{"compound": "Mg2LaTaO6", "space_group": "R-3", "system": "under biaxial strain of +2% in the (0001) plane", "method": "revPBE", "remark": "doubtful", "hole mass (harmonic mean over directions) [m_e]": 1.413}
{"compound": "ZrTiN2", "space_group": "Pmmn", "method": "DFT-LDA", "volume [Å³ per atom]": 10.5}
{"compound": "rocksalt ZrN", "space_group": "Fm-3m", "method": "AM05", "density of states within about 0.2 eV of the Fermi level [states/eV per atom]": 0.320, "mean Fermi velocity [10⁵ m/s]": 10.51}
{"compound": "fcc Fe", "space_group": "Fm-3m", "method": "GGA-PBE", "remark": "not the ground state", "density of states within about 0.2 eV of the Fermi level [states/eV per atom]": 1.470, "mean Fermi velocity [10⁵ m/s]": 3.748, "spin polarisation near the Fermi level [%]": 14.36, "shear modulus (Hill average) [GPa]": 142.3, "Young's modulus (Hill average) [GPa]": 349.7, "elastic constant C11 [GPa]": 340.0, "lab value": "Young's modulus = 120 GPa (austenite (fcc), 1185 K, dynamic technique), C11 = 154 GPa (γ (fcc), single crystal, 1428 K, adiabatic, approximate); Fe (α, Im-3m): shear modulus = 80 GPa (298 K)"}
{"compound": "YNbO4", "space_group": "P21", "method": "GGA-PBEsol", "lowest optical phonon at the zone centre (negative if imaginary) [cm⁻¹]": 113.8}
{"compound": "KCu4As2", "space_group": "R-3m", "system": "+3% biaxial strain in the (0001) plane, other dimensions held", "method": "PET-OMAD-S (machine-learned potential)", "energy relative to the unstrained cell [meV/atom]": 18.09, "mean in-plane stress, positive in tension [GPa]": 5.177}
{"compound": "In2Ga2P3As", "space_group": "Pmm2", "system": "-2% [100] uniaxial strain", "method": "GGA-PBEsol", "longest distance from Ga to its first shell of neighbours [Å]": 2.465, "mean transverse strain [%]": 0.499}
{"compound": "Sr3GaNbO7", "space_group": "I4mm", "method": "GGA-PBEsol", "hole mass (harmonic mean over directions) [m_e]": 1.299}
{"compound": "cubic perovskite SnTiO3", "system": "same cell size and shape as PbTiO3", "method": "HSE06 hybrid DFT", "theoretical band gap [eV]": 2.02, "lab value": "unstrained SnTiO3 (R-3): band gap = 1.82 eV (powder, diffuse reflectance)"}
{"compound": "Th2N2S", "space_group": "I4/mmm", "method": "SevenNet-0+D3(BJ) (machine-learned potential)", "remark": "doubtful: the cell is unstable against strain in DFT", "elastic constant C11 [GPa]": 186.4, "elastic constant C12 [GPa]": 63.56, "elastic constant C13 [GPa]": 57.94, "elastic constant C33 [GPa]": 151.5, "elastic constant C44 [GPa]": -1.31}
{"compound": "SnS2", "space_group": "Fd-3m", "method": "DFT-LDA", "remark": "doubtful: it includes the strain energy of another functional's geometry", "energy relative to the P63mc structure [meV/atom]": 5.49}
{"compound": "InHgB2C2", "space_group": "P-3m1", "system": "same cell size and shape as LiHgB2C2", "method": "r²SCAN+rVV10", "density of states within about 0.2 eV of the Fermi level [states/eV per atom]": 0.234}
{"compound": "W2Mo2Se5Te3", "space_group": "P3m1", "method": "SevenNet-0 (machine-learned potential)", "remark": "doubtful: it includes the strain energy of another functional's geometry", "energy of formation [eV per atom]": -0.46}
{"compound": "GaAlN2", "space_group": "P3m1", "method": "HSE06@PBE", "theoretical band gap [eV]": 3.99}
{"compound": "YAlN2", "space_group": "P-4m2", "system": "ordering with Pm symmetry, 67% of pairs unlike", "method": "PET-OMAD-S (machine-learned potential)", "energy relative to the R3m order [meV/atom]": -58.67}
{"compound": "delafossite CuInO2", "space_group": "R-3m", "system": "under biaxial strain of +2.25% in the (11-20) plane", "method": "GGA-PBE", "lowest optical phonon at the zone centre (negative if imaginary) [cm⁻¹]": 114.9}
{"compound": "CPH6F", "system": "nanosheet", "method": "PBE0@PBE", "theoretical smallest direct gap [eV]": 6.773}
{"compound": "In4AuSb5", "space_group": "Cm", "method": "GGA-PBE", "energy of formation [eV per atom]": -0.05}
{"compound": "SiGe", "space_group": "P3m1", "system": "at 3 GPa", "method": "LAK", "theoretical smallest direct gap [eV]": 1.448}
{"compound": "LiAgF2", "space_group": "Pmn21", "method": "HSE06@PBE", "theoretical band gap [eV]": 2.94}
{"compound": "NaAu3S2", "space_group": "Fd-3m", "method": "DFT-LDA", "remark": "doubtful: the cell is unstable against strain in DFT", "elastic constant C11 [GPa]": 42.05, "elastic constant C12 [GPa]": 37.47, "elastic constant C44 [GPa]": -13.25}
{"compound": "AlWN2", "space_group": "P-3m1", "method": "PET-OMat-S (machine-learned potential)", "lowest optical phonon at the zone centre (negative if imaginary) [cm⁻¹]": 205.2}
{"compound": "Sr2HfTiO6", "space_group": "Fm-3m", "system": "under biaxial strain of +2.4% in the (111) plane", "method": "GGA-PBE", "remark": "doubtful", "energy relative to the unstrained cell [meV/atom]": 14.07}
{"compound": "TiTaSiGe", "space_group": "Pmmm", "system": "-3% biaxial strain in the (010) plane", "method": "GGA-PBE", "longest distance from Si to its first shell of neighbours [Å]": 3.034, "strain normal to the (010) plane [%]": 2.107}